First-principles data

compound & symmetry & system & method & remark & result & experimental value \\
\hline
HfSb2 & I4/mcm & (101) surface, 11.3 Å film & sX-LDA & - & work function 4.6 eV & - \\
rhombohedral Ba$_3$Y$_4$O$_9$ & #146 & - & DSH & - & calculated band gap 6.0 eV & band gap 5.59 eV (powder, diffuse reflectance) \\
TiV2 & - & (10-10) film, about 13 Å thick, with Nb for the outermost V & HSEsol & - & calculated band gap 0.0 eV & - \\
TiMnO4 & P21/c & - & r²SCAN & - & largest spin moment on one atom 2.555 μB & - \\
triclinic ordered Hf$_3$Te$_{0.25}$S$_{0.75}$ & #1 & - & HSE & - & calculated band gap 0.0 eV & - \\
Fe$_3$SnGe & - & (10$\bar{1}$1)-oriented film, approximately 8 Å thick, indexed in the ordered unit cell, with Ru on the outermost Fe sites & BLYP & - & density of states within about 0.2 eV of the Fermi level 0.689 states/eV per atom; spin polarisation near the Fermi level 0.24 %; largest spin moment on one atom 2.012 μB & - \\
hexagonal Y$_3$Pt$_2$AgIn$_3$ & #189 & (10$\bar{1}$0) slab, film thickness 6.7 Å & r²SCAN & - & surface energy 1.4 J/m² & - \\
L11 PtCu & R-3m & Pb substituting for Cu, 1 in 16 & r²SCAN+rVV10 & - & substitution energy 0.8 eV & - \\
orthorhombic Li$_2$SnS$_3$ & #36 & - & GGA-PBEsol & - & density 2.894 g/cm³; mean distance to the nearest neighbour 2.385 Å; lattice constant a 12.01 Å; lattice constant b 6.871 Å; lattice constant c 6.363 Å; mean distance from S to its 4 nearest neighbours 2.424 Å & Li2SnS3 (monoclinic, C2/c): density 3.507 g/cm³ (X-ray density) \\
monoclinic Zr$_7$C$_3$N$_4$ & #8 & V$_\text{C}^{0}$ (site 1 of 3), 42-atom simulation cell, with respect to the elemental phases & SOGGA & doubtful: it includes the strain energy of another functional's geometry & defect formation energy 1.3 eV & - \\
RhNi3 & Pm-3m & - & GGA-PBEsol & - & calculated band gap 0.0 eV & - \\
tetragonal ordered Mg$_{0.5}$Zn$_{0.5}$Sc & #123 & O$_\text{i}^{0}$, 32-atom simulation cell, with respect to the elemental phases & GGA-PBEsol & - & defect formation energy -5.2 eV & - \\
tetragonal TiCo$_2$Sn & #123 & (110) slab, film thickness 8.7 Å & r²SCAN & doubtful & net moment 0.4 μB per atom & - \\
orthorhombic La$_2$Rh$_2$Au & #65 & (110) slab, film thickness 7.6 Å & r²SCAN+SOC & - & work function 2.6 eV & - \\
SrPt3 & R-3m & neutral Sr vacancy (20-fold site), 36-atom cell & HSE & - & density of states within about 0.4 eV of the Fermi level 0.421 states/eV per atom & - \\
monoclinic FeCo$_2$ & #12 & - & r²SCAN & - & density of states within about 0.2 eV of the Fermi level 0.654 states/eV per atom; spin polarisation near the Fermi level -61.23 %; largest spin moment on one atom 2.844 μB & - \\
orthorhombic HfZr$_5$AlAs$_2$ & #38 & - & GGA-PBEsol & - & bulk modulus 128 GPa & - \\
tetragonal MgLaRhGe$_2$ & #119 & (100) slab, film thickness 10.4 Å & HSEsol & - & density of states within about 0.2 eV of the Fermi level 0.451 states/eV per atom & - \\
monoclinic SrTeO$_4$ (strontium tellurate) & #13 & - & r²SCAN & - & hole mass (harmonic mean over directions) 2.565 m_e & - \\
rhombohedral Ti$_8$C$_5$O$_3$ & #166 & - & r²SCAN & - & lattice constant a 6.073 Å; lattice constant c 15.02 Å & - \\
tetragonal Co$_4$Ni & #87 & - & r²SCAN & - & transverse speed of sound in a polycrystal 3.073 km/s; elastic Debye temperature 465.1 K & - \\
MgScNiCu & F-43m & (110) surface, 6.6 Å film & GGA-PBEsol & - & density of states within about 0.2 eV of the Fermi level 0.751 states/eV per atom & - \\
ZnIn$_8$ & - & (100)-oriented film, parent-cubic {110} orientation, thickness of about 10 Å, with replacement of the outermost indium by aluminum & r²SCAN & - & calculated band gap 0.0 eV & - \\
trigonal Ti$_3$MoRh$_2$ & #164 & (10$\bar{1}$0) slab, film thickness 3.8 Å & r²SCAN & - & mean distance to the nearest neighbour 2.407 Å; distance between the film's outermost nuclei 2.305 Å; shortest distance between two atoms 2.306 Å & - \\
MnZnSnSe4 & Imma & neutral Zn vacancy, 28-atom cell & r²SCAN & - & mean outward shift of the defect site's first shell of neighbours 0.018 Å; largest shift of a host atom 0.093 Å & - \\
Cs2NaFeBr6 & I4/mmm & Ba substituting for Cs, 1 in 6 & HSE & not the ground state; doubtful: the cell's symmetry or starting geometry may have kept it from a lower structure & calculated widest gap near the Fermi level 1.072 eV; calculated gap between filled and empty levels 0.000 eV & - \\
monoclinic Pd$_2$NiAu$_3$Sn$_6$ & #12 & (110) slab, film thickness 8.1 Å & r²SCAN & - & surface energy 0.9 J/m² & - \\
Pd7In & Fm-3m & Ga substituting for In, 1 in 4 & MS-B86bl & doubtful: it includes the strain energy of another functional's geometry & substitution energy -0.2 eV & - \\
monoclinic IrSiTe & #14 & (010) slab, film thickness 6.3 Å & HSE & - & surface energy 1.5 J/m² & - \\
monoclinic WMo$_2$Se$_3$Te$_3$ & #8 & 2D sheet, 2L & MS0 & - & hole mass (harmonic mean over directions) 0.561 m_e & - \\
rhombohedral LaYGeSe & #160 & - & PET-MAD-S 1.6 (machine-learned potential) & without LO-TO splitting & top optical phonon 183 cm⁻¹ & - \\
TiW3 & Immm & - & r²SCAN+SOC & - & calculated band gap 0.0 eV & - \\